formula & space group & system & theory & remark & result & measured \\
\hline
WNi4 & I4/mmm, #139 & - & DFT (r2SCAN) & - & V/N 11.7 Å^3/atom & WNi4 (I4/m): volume = 11.67 Å³/atom (diffraction) \\
Ca2MgTeO6 & C2/m & - & HSE06+BSE & - & Eb (lowest direct exciton) 0.949 eV; refractive index n at 589 nm with electron-hole interaction 1.916 & - \\
HfNbCN & P4/mmm & - & DFT (PBEsol) & - & Debye temperature from elastic constants 617.0 K & - \\
BeZnBr4 & I222 & - & SevenNet-l3i5+D3(BJ) (machine-learned potential) & - & enthalpy of formation -1.11 eV per atom & - \\
wurtzite InSb & - & - & DFT (r2SCAN) & without LO-TO splitting & ω_max(Γ) 176 1/cm & InSb (zincblende, F-43m): highest zone-centre phonon = 179.6 cm⁻¹ (300 K, polarized micro-Raman) \\
YGeS & P4/nmm & - & rMS-RPBEl & - & enthalpy of formation -1.36 eV per atom & - \\
SrCaPb2TeSe3 & Pm, #6 & - & DFT (r2SCAN) & - & enthalpy of formation -1.40 eV per atom & - \\
epsilon-Co3N & - & (11-20)-plane biaxial strain: -1.5% & DFT (PBEsol) & without LO-TO splitting & ω_max(Γ) 616 1/cm & - \\